DFT results

formula	space group	system	method	result	measured
LaAg2AlIn	P4/mmm	2 + 2 superlattice	r²SCAN	density 7.140 g/cm³; mean distance to the nearest neighbour 2.815 Å; lattice constant a 4.613 Å; lattice constant c 10.85 Å; mean distance from Al to its 5 nearest neighbours 2.616 Å; mean distance from In to its 5 nearest neighbours 2.754 Å	-
tetragonal Ba2CuZn4Ge3	P-4m2	-	r²SCAN	density 6.436 g/cm³; mean distance to the nearest neighbour 2.757 Å; lattice constant a 4.484 Å; lattice constant c 10.49 Å; mean distance from Ba to its 16 nearest neighbours 3.440 Å	-
rhombohedral Hf2Sc2IrNi2Zn	R3m	superlattice period 4 + 4	r²SCAN	density 10.20 g/cm³; mean distance to the nearest neighbour 2.710 Å; lattice constant a 4.523 Å; lattice constant c 45.31 Å; mean distance from Sc to its 14 nearest neighbours 2.981 Å; mean distance from Hf to its 14 nearest neighbours 2.977 Å	-
monoclinic BaSrS6	C2	superlattice period 1 + 1	HSE	density 3.184 g/cm³; mean distance to the nearest neighbour 2.312 Å; lattice constant a 8.202 Å; lattice constant b 7.495 Å; lattice constant c 7.080 Å; β of the conventional cell 90.53 °	-
monoclinic FePtCo2Pd8	Pm	-	GGA-PBEsol	density 12.19 g/cm³; mean distance to the nearest neighbour 2.615 Å; lattice constant a 4.667 Å; lattice constant b 5.412 Å; lattice constant c 6.579 Å; β of the conventional cell 90.49 °	-
tetragonal NbWFe2Co8	P-4m2	superlattice period 2 + 2	GGA-PBEsol	density 10.44 g/cm³; mean distance to the nearest neighbour 2.403 Å; lattice constant a 4.589 Å; lattice constant c 12.99 Å; mean distance from Nb to its 16 nearest neighbours 2.736 Å; mean distance from W to its 16 nearest neighbours 2.708 Å	-
Mg2CoRhGa3	P2/m	2 + 2 superlattice	r²SCAN	density 6.274 g/cm³; mean distance to the nearest neighbour 2.492 Å; lattice constant b 3.749 Å; lattice constant c 9.284 Å; mean distance from Co to its 10 nearest neighbours 2.589 Å; mean distance from Rh to its 10 nearest neighbours 2.675 Å	-
tetragonal Pt3Mg2In	P4/mmm	-	r²SCAN	density 12.70 g/cm³; mean distance to the nearest neighbour 2.768 Å; lattice constant a 3.324 Å; lattice constant c 8.864 Å; mean distance from Pt to its 8 nearest neighbours 2.776 Å	-
tetragonal MnOF2	P4/mmm	-	r²SCAN	density 3.485 g/cm³; mean distance to the nearest neighbour 1.841 Å; lattice constant a 3.834 Å; lattice constant c 3.531 Å; mean distance from Mn to its 6 nearest neighbours 1.867 Å	-
WC-type TaC	-	-	r²SCAN	density 13.88 g/cm³; mean distance to the nearest neighbour 2.270 Å; lattice constant a 3.050 Å; lattice constant c 2.865 Å; mean distance from Ta to its 6 nearest neighbours 2.270 Å	TaC (Fm-3m): density = 14.48 g/cm³ (theoretical density)
La2AuZnSiGe	P3m1	2 + 2 superlattice	r²SCAN	density 7.558 g/cm³; mean distance to the nearest neighbour 2.744 Å; lattice constant a 4.315 Å; lattice constant c 17.47 Å; mean distance from Si to its 3 nearest neighbours 2.491 Å; mean distance from Ge to its 3 nearest neighbours 2.497 Å	-
PbSeS	P4/nbm	2 + 2 superlattice	r²SCAN	density 6.891 g/cm³; mean distance to the nearest neighbour 2.533 Å; lattice constant a 6.321 Å; lattice constant c 15.36 Å; mean distance from Se to its nearest neighbour 2.372 Å; mean distance from S to its nearest neighbour 2.084 Å	-
Rb2ZrBr6	Fm-3m	-	HSE	density 3.792 g/cm³; mean distance to the nearest neighbour 2.900 Å; lattice constant a 10.91 Å; mean distance from Br to its nearest neighbour 2.626 Å	-
rock-salt HgTe	Fm-3m	-	r²SCAN	density 9.616 g/cm³; mean distance to the nearest neighbour 3.049 Å; lattice constant a 6.097 Å; mean distance from Hg to its 6 nearest neighbours 3.049 Å	HgTe (F-43m): density = 8.17 g/cm³
monoclinic CrMnAsP	P21	superlattice period 2 + 2	GGA-PBEsol	density 6.938 g/cm³; mean distance to the nearest neighbour 2.301 Å; lattice constant a 5.360 Å; lattice constant b 5.988 Å; lattice constant c 6.348 Å; β of the conventional cell 90.07 °	-
BaSrCu2Ge4	Amm2	1 + 1 superlattice	r²SCAN	density 6.145 g/cm³; mean distance to the nearest neighbour 2.687 Å; lattice constant a 4.221 Å; lattice constant b 4.568 Å; lattice constant c 18.01 Å; mean distance from Ba to its 15 nearest neighbours 3.436 Å	-
monoclinic Pd2NiPtSi2	P21/m	superlattice period 2 + 2	r²SCAN	density 10.49 g/cm³; mean distance to the nearest neighbour 2.316 Å; lattice constant a 6.172 Å; lattice constant b 3.658 Å; lattice constant c 7.334 Å; β of the conventional cell 90.28 °	-
Fe6AlCd	Pm-3	1 + 1 superlattice	GGA-PBEsol	density 7.957 g/cm³; mean distance to the nearest neighbour 2.334 Å; lattice constant a 4.626 Å; mean distance from Al to its 12 nearest neighbours 2.572 Å; mean distance from Cd to its 12 nearest neighbours 2.601 Å	-
monoclinic UAs2O6	C2/m	-	r2SCAN+D3(BJ)	density 6.485 g/cm³; mean distance to the nearest neighbour 1.789 Å; lattice constant a 12.95 Å; lattice constant b 3.979 Å; lattice constant c 4.923 Å; β of the conventional cell 102.3 °	-
orthorhombic IrGe	Pnma	-	r²SCAN	density 14.04 g/cm³; mean distance to the nearest neighbour 2.484 Å; lattice constant a 5.580 Å; lattice constant b 3.566 Å; lattice constant c 6.296 Å; mean distance from Ir to its 10 nearest neighbours 2.725 Å	a = 5.605, b = 3.484, c = 6.296 Å (orthorhombic MnP-type, Pnma setting, single crystal X-ray diffraction, on the paper's own axes)
HfTiV6	P4mm	1 + 1 superlattice	r²SCAN	density 7.437 g/cm³; mean distance to the nearest neighbour 2.623 Å; lattice constant a 3.043 Å; lattice constant c 12.83 Å; mean distance from Ti to its 13 nearest neighbours 2.938 Å; mean distance from Hf to its 13 nearest neighbours 2.999 Å	-
cubic MnRhCoAl	F-43m	-	GGA-PBEsol	density 8.253 g/cm³; mean distance to the nearest neighbour 2.516 Å; lattice constant a 5.811 Å; mean distance from Al to its 8 nearest neighbours 2.516 Å	-
orthorhombic Au4CuIn	Cmmm	-	r²SCAN	density 15.49 g/cm³; mean distance to the nearest neighbour 2.786 Å; lattice constant a 4.800 Å; lattice constant b 9.109 Å; lattice constant c 4.738 Å; mean distance from Cu to its 10 nearest neighbours 2.853 Å	-
monoclinic In2AlGaN2As2	Pm	superlattice period 1 + 1	r²SCAN	density 5.541 g/cm³; mean distance to the nearest neighbour 2.116 Å; lattice constant a 6.147 Å; lattice constant b 3.766 Å; lattice constant c 6.526 Å; β of the conventional cell 90.02 °	-